DFT results

Calculations on ZnIrMnTi in F-43m, cubic with PBEsol yield a Debye temperature from elastic constants of 360.2 K.
With PBEsol, we obtain for neutral interstitial nitrogen (N_i) in Ni5CuTe8 in I-4m2, tetragonal (supercell of 28 atoms) an electronic DOS in a window of about ±0.4 eV centered on the Fermi energy of 0.563 states/eV per atom.
Calculations on AuBa2N2(010) surface in C2/c, monoclinic (8.5 Å thick film) with vdW-DF3-opt1 yield a workfunction of 2.25 eV.
With HSE06, we obtain for substitutional platinum on the silicon site (Pt_Si) in wurtzite-derived beryllium silicon nitride (1 out of 8) a lattice parameter a of 5.104 Å, a lattice parameter b of 5.745 Å, a c-axis length of 4.639 Å, a mean dopant-site bond length (CN = 4) of 1.994 Å and a change in average atomic volume of 2.659 %.
Calculations on Ni5O8 in R-3m with r2SCAN yield a lattice parameter a of 5.652 Å and a c-axis length of 14.38 Å.
Calculations on HgCaO2(11-20) surface in P63/mmc, hexagonal (5.3 Å thick film) with HISS yield a calculated E_gap of 4.32 eV.
Calculations on In7AlCu4Fe2 in C2, monoclinic with PBEsol+DMFT yield a calculated E_gap of 0.00 eV.
With AM05, we obtain for substitutional gold on the zirconium site (Au_Zr) in Zr2Al4C5 in R-3m, rhombohedral (1 out of 8) (remark: doubtful: it includes the strain energy of another functional's geometry) an energy of substitution of 6.87 eV.
Calculations on the (10-10) surface of CoGa2Al6 in P-62m (11.8 Å film) with OFR2 (remark: doubtful: it includes the strain energy of another functional's geometry) yield a specific surface energy of 0.99 J/m^2.
Experimentally, bulk MgMoO4 (C2/m) has a band gap of 4.97 eV (single crystal, optical absorption edge). With MGGAC, we obtain for a sheet of magnesium molybdate (MgMoO4) in C2/c, monoclinic (2 monolayers) a calculated Eg (direct) of 3.861 eV.
Calculations on Bi2NbCaO8(010) surface in Cmmm, orthorhombic (10.7 Å thick film) with r2SCAN yield a workfunction of 6.06 eV.
Calculations on Al3RuNb2 in P63/mmc, hexagonal with PET-MAD-S 1.6 (machine-learned potential) yield a G_Hill of 87.79 GPa, a VRH-averaged elastic modulus E of 225.0 GPa, a C11 of 267.6 GPa, a C12 of 104.6 GPa, a C13 of 131.6 GPa and a C33 of 276.9 GPa.
With SevenNet-l3i5 (machine-learned potential), we obtain for substitutional molybdenum on the titanium site (Mo_Ti) in Heusler AlPd2Ti in Fm-3m, cubic (1 out of 8) an energy of substitution of 1.99 eV.
Calculations on the neutral palladium vacancy (V_Pd) (11-fold site) in Sn4Ag2Ni3Pd3 in P2/m, monoclinic (supercell of 24 atoms) with r2SCAN yield an electronic DOS in a window of about ±0.4 eV centered on the Fermi energy of 0.379 states/eV per atom.
With GAM, we obtain for MgCaF4(010) surface in C2/c, monoclinic (10.8 Å thick film) an electron affinity of 2.45 eV.
Calculations on a neutral Mo vacancy in NbWMo2Si8 in I4/mmm (24-atom cell) with r2SCAN yield an average outward relaxation of the first-neighbor shell around the defect of -0.035 Å and a largest displacement of a host atom of 0.056 Å.
With PBEsol, we obtain for substitutional copper on the zinc site (Cu_Zn) (site 2 of 2) in HZn2BO4 in P21, monoclinic (1 out of 8) a calculated HOMO-LUMO energy gap ΔEHL of 0.408 eV.
With r2SCAN, we obtain for BaSrCd2 in R3m a lattice parameter a of 5.019 Å, a c-axis length of 23.45 Å, a ρ of 4.380 g/cc, an average nearest-neighbor distance of 3.224 Å and a mean interatomic distance between barium and its 7 nearest neighbouring atoms of 3.703 Å.
With SevenNet-l3i5 (machine-learned potential), we obtain for substitutional platinum on the gold site (Pt_Au) in yuanjiangite (SnAu) (1 out of 16) an energy of substitution of -0.80 eV.
Calculations on a (001) film of InAg5Au6 (thickness ≈ 12 Å, indexed as {110} in the underlying tetragonal cell, Pd substituted for the outermost Au) with PBEsol yield an electronic DOS in a window of about ±0.2 eV centered on the Fermi energy of 0.307 states/eV per atom.
Calculations on GaInTe(11-20) surface in P3m1, trigonal (8.3 Å thick film) with HSE06 yield an electronic DOS in a window of about ±0.2 eV centered on the Fermi energy of 0.159 states/eV per atom.
With r2SCAN, we obtain for a neutral Ge vacancy (site 2 of 3) in FeGe3 in P-1 (32-atom cell) (remark: doubtful: the moment doesn't fit the electron count, so bands are partly filled on this k-mesh) a calculated HOMO-LUMO energy gap ΔEHL of 0.000 eV.
Calculations on HfSi2C3 in Imm2, orthorhombic with r2SCAN yield a hole effective mass mh* harmonically averaged over directions of 0.904 mₑ.
With PBEsol, we obtain for Sr4Ba3(101) surface in I4/mmm, tetragonal (14.2 Å thick film) a workfunction of 2.48 eV.
With PBEsol, we obtain for a (100) film of Cu2CeSi2 (roughly 8 Å in thickness, outermost Ce sites occupied by La) a workfunction of 3.83 eV.
With r2SCAN, we obtain for InAlGa6SrBa in Imm2, orthorhombic a mean atomic volume of 22.9 Å³/atom.
Calculations on Sc3As2S(010) surface in Immm, orthorhombic (5.3 Å thick film) with HSE03 (remark: doubtful: it includes the strain energy of another functional's geometry) yield a specific surface energy of 0.67 J/m^2.
Calculations on the neutral strontium vacancy (V_Sr) in PdSrGe3 in I4mm, tetragonal (supercell of 25 atoms) with r2SCAN yield an electronic DOS in a window of about ±0.4 eV centered on the Fermi energy of 0.364 states/eV per atom.
With HSE12s, we obtain for the (001) surface of NiAl12 in Im-3 (7.5 Å film) a calculated E_gap of 0.00 eV.
With PET-OMat-S (machine-learned potential), we obtain for Zn substituting for Ag (6-fold site) in YAg5 in F-43m (1 in 20) an energy of substitution of -0.35 eV.
When Al (Fm-3m) is measured, the mean surface energy is 1.14 J/m² (in ultra high vacuum or helium). Calculations on the (110) face of aluminum (Al) in I4/mmm, tetragonal (22.0 Å thick film) with AM05 (remark: doubtful: it includes the strain energy of another functional's geometry) yield a specific surface energy of 1.21 J/m^2.
With PET-MAD-S 1.6 (machine-learned potential), we obtain for ordered Ba0.8Ca0.2F2(101) surface in I4/m, tetragonal (10.2 Å thick film) a specific surface energy of 0.62 J/m^2.